DFT results

We ran PET-MAD-S 1.6 (machine-learned potential) on Ti7Nb2 (P-6m2) and found that its formation energy from the elements is 0.04 eV atom⁻¹.
In the lab, unstrained ZnS (sphalerite, F-43m) shows a band gap of 3.6 eV (at Γ). We ran WC on zinc-blende ZnS (+2.4% axial strain along [111] at fixed cross-section) and found that its calculated band gap is 1.89 eV.
We ran r2SCAN on a 2D slab of HfW2S3Se3 (strained +0.5% along both in-plane axes) and found that its calculated band gap is 0.42 eV.
We ran PBE on W2Ta2STe7 (No. 8) (remark: doubtful) and found that its electronic density of states near the Fermi level (within about 0.4 eV) is 0.493 states/eV per atom.
We ran LDA on InBSb2 (No. 160) and found that its cell volume per atom is 24.6 A^3/atom.
We ran PBE+rVV10L on Mn2FePt (P4/mmm) (on the lattice of Mn2FeNi) and found that its magnetic moment per atom is 1.79 μB/atom.
When ordered Al0.5Ga0.5P (No. 156) is calculated with PBE, the harmonic mean of the directional hole effective masses is 0.313 m_0.
We ran PBEsol on Mg2PtCd (No. 194) and found that its cell volume per atom is 19.2 A^3/atom.
When ordered Ta0.25Nb0.75N (No. 187) (+1% equibiaxial strain in (10-10)) is calculated with PBEsol, the cell volume per atom is 10.6 A^3/atom.
When In8Se7S (P3m1) is calculated with PBE+D3(BJ), the unit-cell edge length a is 4.025 Å, the lattice constant c is 33.01 Å, the D_calc is 5.391 g/cm³ and the avg. NN distance r_NN is 2.648 Å.
We ran PBE on a 2D slab of ordered W0.5Mo0.5S2 and found that its formation energy from the elements is -0.93 eV atom⁻¹.
In the lab, unstrained W0.5Mo0.5Se2 (alloy, P63/mmc) shows a smallest direct gap of 1.56 eV (optical absorption at room temperature). We ran HSE06@PBE on ordered W0.5Mo0.5Se2 (No. 187) (+2% equibiaxial strain in (0001)) and found that its calculated E_g^dir is 1.556 eV.